DFT results

compound	symmetry	system	functional	result	experiment
AgCu<sub>2</sub>Al intermetallic	F-43m	-	GGA-PBE	cell length a 6.093 angstrom; mass density 7.691 g/cm3; average nearest-neighbor distance 2.638 angstrom	-
In<sub>2</sub>PN	R3m	at 1 GPa	GGA-PBE	cell length a 3.860 angstrom; length of lattice vector c 19.29 angstrom; mass density 5.497 g/cm3; average nearest-neighbor distance 2.288 angstrom; mean N-site bond distance (CN = 4) 2.277 angstrom	-
TaNO	C2/m	+1.6% uniaxial strain along [100]	GGA-PBEsol	cell length a 13.26 angstrom; b lattice parameter 3.842 angstrom; length of lattice vector c 6.691 angstrom; mass density 8.642 g/cm3; average nearest-neighbor distance 1.948 angstrom; minimum distance from O to its nearest neighbors 1.912 angstrom	TaNO (C2/m): a = 12.931, b = 3.874, c = 6.698 Å (powder X-ray diffraction, on the paper's own axes)
stannite-type GaZn<sub>2</sub>CuS<sub>4</sub>	-	-1.5% [001] uniaxial strain	GGA-PBEsol	cell length a 5.354 angstrom; length of lattice vector c 10.43 angstrom; mass density 4.356 g/cm3; average nearest-neighbor distance 2.287 angstrom; minimum distance from Ga to its nearest neighbors 2.287 angstrom; longest Ga bond length in the first coordination shell 2.287 angstrom	unstrained GaZn2CuS4 (I-42m): a = 5.363, c = 10.587 Å (299 K, diffraction)
SnGeO2	P4/nmm	+0.75% biaxial strain in the (001) plane	rev-vdW-DF2	cell length a 3.757 angstrom; length of lattice vector c 9.183 angstrom; mass density 5.721 g/cm3; average nearest-neighbor distance 2.172 angstrom; minimum distance from O to its nearest neighbors 2.118 angstrom; longest O bond length in the first coordination shell 2.225 angstrom	-
Gd<sub>3</sub>Co<sub>6</sub>Ge<sub>2</sub> (gadolinium cobalt germanide)	Im-3m	-	PBE+U	cell length a 8.875 angstrom	-
Nb<sub>2</sub>Se<sub>5</sub> (niobium selenide)	I4/mmm	-	GGA-PBEsol	cell length a 6.759 angstrom; length of lattice vector c 11.94 angstrom; mass density 3.537 g/cm3; average nearest-neighbor distance 2.429 angstrom; minimum distance from Se to its nearest neighbors 2.383 angstrom; longest Se bond length in the first coordination shell 2.464 angstrom	-
EuScCu<sub>12</sub>As<sub>7</sub> (europium scandium copper arsenide)	P-6	-	PBE+U	cell length a 9.868 angstrom; length of lattice vector c 3.962 angstrom	-
Sc3InAl2N6	P4mm	-	GGA-PBE	cell length a 3.153 angstrom; length of lattice vector c 13.17 angstrom; mass density 4.916 g/cm3; average nearest-neighbor distance 2.095 angstrom; minimum distance from N to its nearest neighbors 2.043 angstrom; longest N bond length in the first coordination shell 2.476 angstrom	-
CoPt<sub>2</sub>PdSi<sub>4</sub> (cobalt platinum palladium silicide)	Pm	-	r²SCAN	cell length a 5.402 angstrom; b lattice parameter 3.496 angstrom; length of lattice vector c 5.957 angstrom; mass density 9.859 g/cm3; average nearest-neighbor distance 2.353 angstrom; conventional unit cell angle β 90.25 degrees	-
MnNiAl intermetallic	P6<sub>3</sub>/mmc	-	GGA-PBE	cell length a 4.135 angstrom; length of lattice vector c 5.134 angstrom; mass density 6.144 g/cm3; average nearest-neighbor distance 2.447 angstrom; minimum distance from Ni to its nearest neighbors 2.387 angstrom; longest Ni bond length in the first coordination shell 2.710 angstrom	-
ordered In<sub>0.5</sub>Ga<sub>0.5</sub>P<sub>0.5</sub>Sb<sub>0.5</sub>	R3m	-1.6% [0001] uniaxial strain	GGA-PBE	cell length a 4.304 angstrom; length of lattice vector c 21.10 angstrom; mass density 4.964 g/cm3; average nearest-neighbor distance 2.583 angstrom; minimum distance from Ga to its nearest neighbors 2.561 angstrom; longest Ga bond length in the first coordination shell 2.668 angstrom	-